Simulation summary

rhombohedral CuPtBa₂ (R3m, no. 160), biaxial ε_∥ = -0.75%, (0001) plane by HSE -> average volume per atom 37 Å³/atom
MnNi7 (P-6m2) by PET-OMat-S (machine-learned potential) (remark: without LO-TO splitting) -> highest-frequency Γ mode without LO–TO splitting 287 cm⁻¹
monoclinic Li₃Ni₂Au₄ (C2/m, no. 12) by PET-OMat-S (machine-learned potential) -> lowest Γ-point phonon frequency excluding acoustic modes (imaginary reported as negative) 69.96 cm⁻¹
orthorhombic silver tetraiodozincate (Aem2, no. 39) by GFN1-xTB (tight binding) -> arithmetic mean of the Voigt and Reuss shear moduli 6.97 GPa, VRH-averaged elastic modulus E 17.90 GPa, Poisson's ratio (Voigt–Reuss–Hill average) 0.284, longitudinal wave velocity of the polycrystalline aggregate 2.102 km s⁻¹, polycrystalline transverse sound velocity 1.155 km s⁻¹
cubic PtRhScLi (F4̄3m, no. 216) by GGA-PBEsol -> elastic modulus C44 60.61 GPa, Poisson's ratio (Voigt–Reuss–Hill average) 0.349, longitudinal wave velocity of the polycrystalline aggregate 4.434 km s⁻¹, polycrystalline transverse sound velocity 2.135 km s⁻¹, Debye temperature from elastic constants 292.4 K
rhombohedral rubidium lead trichloride (R3̄c, no. 167) by SG4 -> formation energy -1.4 eV atom⁻¹
cubic palladium monosilicide (Pm3̄m, no. 221) by GGA-PBEsol -> average volume per atom 14 Å³/atom; vs expt.: PdSi (Pnma): volume = 14.51 Å³/atom (diffraction)
tetragonal Al₃Co₂ (I4/mmm, no. 139), pressure: 4.5 GPa by r²SCAN -> N(E) within ~0.2 eV of E_F 0.263 states/eV per atom, degree of spin polarisation around E_F 58.42 %, largest local spin magnetic moment μ_spin 0.718 Bohr magnetons